DFT (LDA) gives C3H3IN2O3 (No. 11) (at 3 GPa) a calculated smallest direct gap of 2.320 eV.

DFT-HSE06 predicts that ordered AlP0.125As0.5Sb0.375 (No. 160) (in the Ga8PAs4Sb3 lattice) has a calculated smallest direct gap of 1.238 eV.

rVV10 predicts that C6Br6 (No. 14) (+0.75% isotropic strain within the (100) plane) has a calculated smallest direct gap of 2.129 eV.

TASK gives ordered In0.375Al0.625P0.125As0.875 (No. 160) a calculated smallest direct gap of 1.850 eV.

evGW@r2SCAN gives Cu4CdSi2S7 (No. 5) a calculated smallest direct gap of 2.213 eV.

GW (G0W0 from r2SCAN) gives NiSe5SF2 (No. 1) (remark: doubtful: the step to a band edge, which was taken from another method's bands, may not hold here) a calculated smallest direct gap of 1.823 eV.

DFT-HSE06 gives an ultrathin sheet of AsTeCl a calculated smallest direct gap of 2.705 eV.

GLLB-SC predicts that Ca2GeO4 (I4/mmm) (at 16 GPa) has a calculated smallest direct gap of 7.274 eV.

DFT-HSE06 predicts that AgIn2AsSe2 (No. 119) has a calculated smallest direct gap of 0.570 eV and a hole mass (harmonic mean over directions) of 0.161 m_e.

DFT-HSE06 gives calcium hafnium sulfide (CaHfS3) (No. 148) a calculated smallest direct gap of 3.417 eV and a median energy of the optical transitions of 6.781 eV.

HISS gives C9H6AuClN3PS3 (No. 2) a calculated smallest direct gap of 4.565 eV.

B3LYP gives Rb3TlNa2Li2Te4 (No. 42) a calculated smallest direct gap of 3.242 eV.

DD-r2SCANH gives ordered NbCoSi0.5Ge0.5 (No. 115) (+1.2% [001] uniaxial strain) a calculated smallest direct gap of 1.759 eV.

HSEsol predicts that BaIn2B2O7 (No. 63) (in the BaGa2B2O7 lattice) has a calculated smallest direct gap of 4.657 eV.

DFT-HSE06 predicts that BaCa2CdSi2O8 (No. 164) has a calculated smallest direct gap of 5.752 eV.

DD-r2SCANH gives AlB4N5 (I-4) (-1.5% uniaxial strain along [001]) a calculated smallest direct gap of 7.096 eV.

WC predicts that Cs3MoO3H3 (No. 146) (under uniaxial strain of +2% in the [1-100] direction, other dimensions fixed) has a calculated smallest direct gap of 2.819 eV.

CAM-B3LYP predicts that Rb2CdGeTe4 (No. 121) has a calculated smallest direct gap of 4.321 eV.

DFT-HSE06 predicts that Zn3Al2S5Se (No. 146) (+2% isotropic strain within the (0001) plane) has a calculated smallest direct gap of 3.271 eV, a median energy of the optical transitions of 7.614 eV, an energy relative to the unstrained cell of 4.777 meV/atom and a mean in-plane stress, positive in tension of 1.879 GPa.

TM gives MgGa2SnN4 (No. 25) (in the MgSc2SnN4 lattice) (remark: doubtful: the gap is so narrow that the bands may be crossed or inverted) a calculated smallest direct gap of 0.188 eV.

DFT-HSE06 gives lead metastannate (PbSnO3) (No. 12) a calculated smallest direct gap of 3.144 eV and a median energy of the optical transitions of 7.595 eV. Measurements on PbSnO3 (Fd-3m) find a band gap of 2.8 eV (powder, UV-vis diffuse reflectance).

revTPSS gives CuGa2PS2 (No. 119) (+4.5% [001] uniaxial strain) a calculated smallest direct gap of 0.579 eV.

HSE06+D3 predicts that krypton (Kr) (No. 225) (at 4.5 GPa) has a calculated smallest direct gap of 9.061 eV. In experiments on Kr (solid, Fm-3m) at ambient pressure, the band gap is 11.61 eV.

PBE0@PBE gives InGa2Al3N6 (No. 156) (-2.25% isotropic strain within the (0001) plane) a calculated smallest direct gap of 2.870 eV.